According to DFT-r2SCAN, Nb has a volume of 18 Å^3/atom. Measurements on it find a volume of 18.56 Å³/atom (diffraction).

According to DFT-PBE, ordered Cs<sub>1.5</sub>Rb<sub>1.5</sub>OBr [Fmmm] (+1.5% biaxial strain in the (001) plane) has a strain energy of 1.710 meV per atom and an avg. in-plane stress (+ = tension) of 0.507 GPa.